DFT results

Crystal & Space group & System & Theory & Volume [Å^3/atom] & experiment \\
\hline
FeCo$_{2}$CSn & #123 & - & PET-OMat-S (machine-learned potential) & 11 & - \\
Sn2Ge2SeSTe2 & P4mm, No. 99 & 2/2 superlattice & PET-OMat-S (machine-learned potential) & 28 & - \\
Na$_{2}$Ag$_{2}$TeSe & #99 & superlattice with 1/1 periodicity & PBE & 24 & - \\
Ni$_{2}$SeS & #187 & superlattice with 1/1 periodicity & PBE & 14 & - \\
CdZnSSe & #160 & - & PBE & 25 & - \\
AgPd & Pmmn & 2 + 2 superlattice & PBE & 16 & - \\
AlGaP2 & P-4m2 & 1 + 1 superlattice & PBE+D3 & 21 & - \\
HfTiGe$_{2}$Si$_{2}$ & #3 & superlattice with 2/2 periodicity & revPBE & 17 & - \\
CdHgSTe & #25 & - & PBEsol & 30 & - \\
AlN & #216 & - & MACE-MPA-0 (machine-learned potential) & 11 & AlN (P63mc): volume 10.43 Å³/atom (diffraction) \\
bcc V & - & - & PET-MAD-S 1.6 (machine-learned potential) & 13 & volume 13.94 Å³/atom (diffraction) \\
c-Si & - & - & Tersoff (force field) & 20 & volume 20.02 Å³/atom (300 K, diffraction) \\